DFT results

- Pt4Zn11Al (C2/m): r²SCAN magnetic moment 0.00 μB/atom
- Ti3AlC4 (Pm-3m): r²SCAN magnetic moment 0.00 μB/atom
- NaCa2Mg8Rh4 (I4/mmm): r²SCAN magnetic moment 0.00 μB/atom
- RuRh2Si4 (I4_122): r²SCAN magnetic moment 0.00 μB/atom
- NiInHfTe2 (Pmna): r²SCAN magnetic moment 0.00 μB/atom
- Cu3VO4 (I-42m): r²SCANh magnetic moment 0.00 μB/atom
- V2Al3C (P6_3/mmc): r²SCAN+rVV10 magnetic moment 0.00 μB/atom
- Zr8O2N (P-3m1): r²SCAN magnetic moment 0.00 μB/atom
- Ru3Ga (C2/m): r²SCAN magnetic moment 0.00 μB/atom
- KPtGa (P4/nmm): r²SCAN+rVV10 magnetic moment 0.00 μB/atom
- Fe6SnSb (P-6m2): r²SCAN magnetic moment 2.00 μB/atom
- Ca2AgAsSe (P6_3/mmc): HSE06 magnetic moment 0.00 μB/atom
- CaLaCo2Al4 (P2_1/m): GGA-PBEsol magnetic moment 0.00 μB/atom
- TaNi12CuZn2 (I4/mmm): r²SCAN magnetic moment 0.26 μB/atom
- MoAs2Te2 (P3): optB86b-vdW magnetic moment 0.00 μB/atom
- SrHgMo2O8 (I-4): r²SCAN+rVV10 magnetic moment 0.00 μB/atom
- In2SbAs (P41212): r²SCAN+rVV10 magnetic moment 0.00 μB/atom
- SrMg2As2 (P63/mmc): r²SCAN magnetic moment 0.00 μB/atom
- MgAl2O4 (P4_122): r²SCAN magnetic moment 0.00 μB/atom
- Ge3Ir2S3 (R-3): r²SCAN magnetic moment 0.00 μB/atom
- GeTaO4F (P4/n): HSE06 magnetic moment 0.00 μB/atom
- HfOI2 (Immm): r²SCAN magnetic moment 0.00 μB/atom
- Ni3V2O8 (R-3m): HSE06 magnetic moment 0.00 μB/atom
- Co2TiSi (P63/mmc): r²SCAN magnetic moment 0.00 μB/atom; vs experiment: Co2TiSi (Fm-3m): saturation moment per atom 0.4725 μB (polycrystal, 2 K, SQUID-VSM saturation magnetization)
- K2InCr2VS8 (C2/m): r²SCAN (remark: the magnetic order is undecided) magnetic moment 0.43 μB/atom
- PdZr5Mo12O48 (P-3): r²SCAN+rVV10 magnetic moment 0.00 μB/atom
- CuGa2Al5 (Cmcm): r²SCAN magnetic moment 0.00 μB/atom
- Li3Al2SbTe2Br2 (I-4m2): r²SCAN+rVV10 magnetic moment 0.00 μB/atom
- RuPd (P4/nmm): r²SCAN magnetic moment 0.00 μB/atom
- Sr7Mn16GeF48 (P31m): HSE06 (remark: the magnetic order is undecided) magnetic moment 0.56 μB/atom
- LaY2S4 (Cmcm): r²SCAN magnetic moment 0.00 μB/atom
- Zn15Pb2Ge13Si2As32 (P-4): HSE06 magnetic moment 0.00 μB/atom